Computed values

| crystal | space group | system | functional | result | measured |
|---|---|---|---|---|---|
| tetragonal V3F14 | I4/m | - | r²SCAN+rVV10 | largest atom-resolved magnetic moment 0.74 Bohr magnetons; saturation magnetic polarisation Js 0.00 T; min(E_non-FM) − EFM -1 meV per magnetic atom | - |
| VOF3 | Imm2 | - | r²SCAN+rVV10 | V/N 12.2 Å³ per atom | VOF3 (P21/c): volume 13.02 Å³/atom (183 K, diffraction) |
| tetragonal ScTaO4 | I-4m2 | - | r²SCAN | V/N 13.2 Å³ per atom | - |
| Ti4VAl10Ge5 | I4/m | - | r²SCAN | mass per unit volume 4.74 g/cm^3; energy relative to competing phases 50 meV atom⁻¹; E_coh per atom 4.27 eV per atom; density of states at the Fermi level 0.34 per eV per atom | - |
| monoclinic V2O5 | Cm | - | r²SCAN+U+rVV10 | formation enthalpy -2.23 eV per atom | V2O5 (Pmmn): formation enthalpy -370.6 kcal/mol (298.15 K) |
| hexagonal Mo5N6 | P63/mcm | - | LDA | G 237 GPa; modulus of elasticity in tension 579 GPa | - |
| trigonal ordered AlSb0.5As0.5 | P3m1 | interstitial H atom (H(i)) | the study of a defect (r²SCAN+rVV10, against HSE06's band edges) | ΔEf of the defect at midgap under optimal growth conditions for its formation 1.68 eV | - |
| tetragonal Sr3WN4 | P-421c | - | r²SCAN+rVV10 | mass per unit volume 6.11 g/cm^3; energy relative to competing phases 127 meV atom⁻¹; E_coh per atom 5.27 eV per atom | - |